According to DFT-PBEsol, BaLaCu$_2$Ge$_2$ [P$\bar{3}$m1] has a calculated energy band gap of 0.00 eV.
At the HSE06+D3 level, CdI2-type NiO$_2$ shows a calculated energy band gap of 2.66 eV.
At the OFR2 level, Al$_3$InP$_2$Sb$_2$ [Cm] shows a calculated energy band gap of 0.72 eV.
According to WC, Ti$_6$Cd$_2$Cu [Fmmm] (+2.25% uniaxial strain along [010]) has a calculated energy band gap of 0.00 eV.
According to DD-r2SCANH, AuAlSSe [I212121] has a calculated energy band gap of 2.10 eV.
At the rVV10 level, ordered Cd$_{0.5}$Hg$_{0.5}$O [P6$_3$/mmc] shows a calculated energy band gap of 0.16 eV.
According to TM, Zr$_3$PtCu$_2$Zn$_3$ [P$\bar{6}$2m] has a calculated energy band gap of 0.00 eV.
According to DFT-PBEsol, wolframite InTaO4 [P2/c] has a calculated energy band gap of 3.64 eV.
According to DFT (LDA), Be$_4$SO$_3$ [Amm2] (+2% biaxial strain in the (001) plane) has a calculated energy band gap of 2.94 eV.
At the PBEsol+SOC level, MgSn5 [P-62m] shows a calculated energy band gap of 0.00 eV.
At the DFT-HSE06 level, CdTe [Cm] shows a calculated energy band gap of 1.53 eV. When CdTe (F-43m) is measured, the band gap is 1.44 eV.
According to RS-DDH, chalcopyrite CuGaTe$_2$ has a calculated energy band gap of 1.04 eV. When it is measured, the band gap is 1.24 eV (300 K, p-type).
At the HISS level, ordered Cd$_{0.75}$Zn$_{0.25}$O [P$\bar{4}$3m] (-0.5% biaxial strain in the (110) plane) shows a calculated energy band gap of 2.02 eV. When unstrained Cd0.75Zn0.25O (alloy, Fm-3m) is measured, the optical gap is 2.8 eV.
According to DD-r2SCANH, ilmenite-type MgTiO$_3$ (-4.5% uniaxial strain along [0001], other dimensions held) has a calculated energy band gap of 5.87 eV. In the lab, unstrained MgTiO3 (geikielite, R-3) shows a band gap of 3.7 eV.
At the DSH level, Li$_3$TaO$_4$ [I$\bar{4}$2m] (on the lattice of Li3VO4) shows a calculated energy band gap of 9.23 eV. In the lab, unstrained Li3TaO4 (alloy, Fm-3m) shows a band gap of 4.65 eV.
At the AK13 level, H4NF [P-43m] shows a calculated energy band gap of 8.70 eV.
According to DFT-HSE06, Sr$_2$Pd$_2$Ag [Immm] (+0.75% shear strain between [010] and [100]) has a calculated energy band gap of 0.00 eV.
At the DFT-HSE06 level, KSnSe2S [P-1] (remark: doubtful: it relaxed to a cell whose proportions differ from the given one's by over 8%) shows a calculated energy band gap of 2.37 eV.
At the r2SCANh level, MgZrIrIn [F-43m] (-1.5% biaxial strain in the (001) plane) shows a calculated energy band gap of 1.25 eV.
According to DFT-HSE06, Pt2Zn2Si [P-3m1] has a calculated energy band gap of 0.00 eV.
According to DFT-HSE06, MnCu [P4/mmm] has a calculated energy band gap of 0.00 eV.
According to DFT-HSE06, MgZn3O4 [P-4m2] has a calculated energy band gap of 2.79 eV. When MgZn3O4 (alloy, P63mc) is measured, the band gap is 3.83 eV (film, optical absorption).
According to DFT-HSE06, ordered Cs$_{0.5}$K$_{0.5}$Br [R$\bar{3}$m] (at 3 GPa) has a calculated energy band gap of 5.85 eV.
At the HSE12 level, epsilon-Fe$_3$N shows a calculated energy band gap of 0.00 eV.